DFT results

orthorhombic Cu₃Au₄Ni [Pmmm] by DFT-LDA → density of states within about 0.2 eV of the Fermi level 0.443 states/eV per atom
tin monoselenide, 2D slab by GGA-PBEsol (remark: doubtful) → hole mass (harmonic mean over directions) 0.076 m_e
CdSnAs2 [Pmm2] by GGA-PBEsol → volume 28 Å³ per atom
trigonal WSSe [P3m1], +1.5% (0001) biaxial strain, out-of-plane dimension fixed by GFN1-xTB (tight binding) (remark: doubtful: it relaxed to a cell whose proportions differ from the given one's by over 8%) → hole mass (harmonic mean over directions) 0.748 m_e, energy relative to the unstrained cell 5.562 meV/atom, mean in-plane stress, positive in tension 3.241 GPa
tetragonal SnNbTiHf [P4mm], biaxially strained by -0.8% in the (001) plane by HSE → calculated band gap 0.0 eV
tetragonal C₂HgN₂ [I4̄2d] by HSE06+D3 → calculated band gap 6.3 eV
rhombohedral Ge₇S₆Te [R3̄m] by PET-MAD-S 1.6 (machine-learned potential) → lowest optical phonon at the zone centre (negative if imaginary) -144.2 cm⁻¹
orthorhombic C₂N₂S₂Se [Pnma], biaxially strained by +3.6% in the (001) plane by r2SCAN+D3(BJ) → hole mass (harmonic mean over directions) 2.587 m_e, energy relative to the unstrained cell 2.676 meV/atom, mean in-plane stress, positive in tension 0.614 GPa
Ti6O [P-31m] by GFN1-xTB (tight binding) → volume 16 Å³ per atom [experimental value: volume 15.43 Å³/atom (diffraction)]
rhombohedral Cr₂WV₂ [R3̄m] by MACE-MPA-0 (machine-learned potential) → shear modulus (Hill average) 87.23 GPa, Young's modulus (Hill average) 236.7 GPa, elastic constant C11 390.9 GPa, elastic constant C12 218.5 GPa, elastic constant C13 222.7 GPa, elastic constant C33 370.2 GPa
orthorhombic AlHf₃P [Cmcm] by GGA-PBEsol → density of states within about 0.2 eV of the Fermi level 0.674 states/eV per atom, shear modulus (Hill average) 54.03 GPa, Young's modulus (Hill average) 141.9 GPa, Poisson's ratio (Hill average) 0.313, longitudinal speed of sound in a polycrystal 4.407 km/s, transverse speed of sound in a polycrystal 2.300 km/s
orthorhombic AlCsTe₂ [Immm] by GGA-PBEsol → formation energy -0.8 eV per atom